DFT-PBEsol gives Mg6ZnO7 (#166) (uniaxial strain ∥ [11-20]: +2%, transverse dimensions constant) a mh* (harmonic average over directions) of 1.617 mₑ, a ΔE vs. the undeformed cell of 3.655 meV atom⁻¹ and a stress along the uniaxial loading direction (positive for tension) of 6.112 GPa. PET-MAD-S 1.6 (machine-learned potential) predicts that a sheet of Nb2W2MoS10 has a heat of formation of -1.06 eV atom⁻¹. PBE+U predicts that Ag4Cr2O5 (#70) has a lattice parameter a of 5.964 angstrom, a length of lattice vector b of 8.555 angstrom and a c-axis lattice parameter of 23.76 angstrom. DFT-PBEsol gives AuZn2 (#139) (+0.75% [110] uniaxial strain) (remark: doubtful) a ΔE vs. the undeformed cell of 0.284 meV atom⁻¹. DFT-r2SCAN predicts that HLuO2 (Pmn21) has a static k value of 11.6. HSE03 predicts that boron nitride (#42) (+1.5% (010) biaxial strain) has a theoretical direct gap Eg,dir of 5.526 eV. Experimentally, BN (hexagonal (h-BN), P63/mmc) has a smallest direct gap of 6.45 eV (film, doped, 300 K, photocurrent excitation spectroscopy). DFT-PBE predicts that vacancy-ordered double perovskite cesium hexaiodohafnate (remark: doubtful) has a mh* (harmonic average over directions) of 0.936 mₑ. PET-MAD-S 1.6 (machine-learned potential) gives Ti4AlN3 MAX phase a cell volume per atom of 11.3 Å^3/atom. Measurements on it find a volume of 11.33 Å³/atom (diffraction). DFT-PBE predicts that InGaAlN3 (#44) has a theoretical direct gap Eg,dir of 1.131 eV. DFT-PBEsol gives FeCoB2 (#31) (+1.5% [010] uniaxial strain) a longest Fe–neighbour distance in the first coordination sphere of 2.137 angstrom and a mean strain normal to the load axis of -0.491 %. DFT-PBE predicts that titanium(IV) oxide (#137) has a mean electronic dielectric constant ε∞ of 7.862, a static refractive index n(0) averaged over directions of 2.804 and a birefringence (ne − no) of -0.479. Experimentally, TiO2 (phase not stated) has a refractive index of 2.71 (polymorph). Experimentally, TiO2 (rutile, P42/mnm) has an electronic permittivity of 7.37 (weighted mean over directions) and a size of the birefringence of 0.287 (at 589 nm). TASK predicts that RbMnSb (P4/nmm) (+3% biaxial strain in the (001) plane) (remark: doubtful) has an electron band mass of 0.41 mₑ. DFT-PBE predicts that RhCo4Ni (#8) (+1% (001) biaxial strain) has a lattice parameter a of 9.371 angstrom, a length of lattice vector b of 2.596 angstrom, a c-axis lattice parameter of 5.956 angstrom, a volumetric mass density of 9.433 g/cm^3, a mean distance to the closest neighbouring atom of 2.477 angstrom and a distance from nickel to the closest atom in its first coordination shell of 2.450 angstrom. DFT-PBE gives Mg2SnSiN4 (I-4) (+0.75% biaxial strain in the (100) plane) a theoretical bandgap energy of 1.97 eV. PBE+D3(BJ) gives WSnS3Te (P3m1) a cell volume per atom of 21.0 Å^3/atom. SevenNet-l3i5 (machine-learned potential) predicts that HgCd2SeTe2 (#156) has a G_VRH of 12.43 GPa, a Young's modulus E in the Hill approximation of 33.45 GPa, a second-order elastic constant C11 of 56.96 GPa, a second-order elastic constant C12 of 28.33 GPa, a second-order elastic constant C13 of 23.73 GPa and a second-order elastic constant C33 of 59.96 GPa.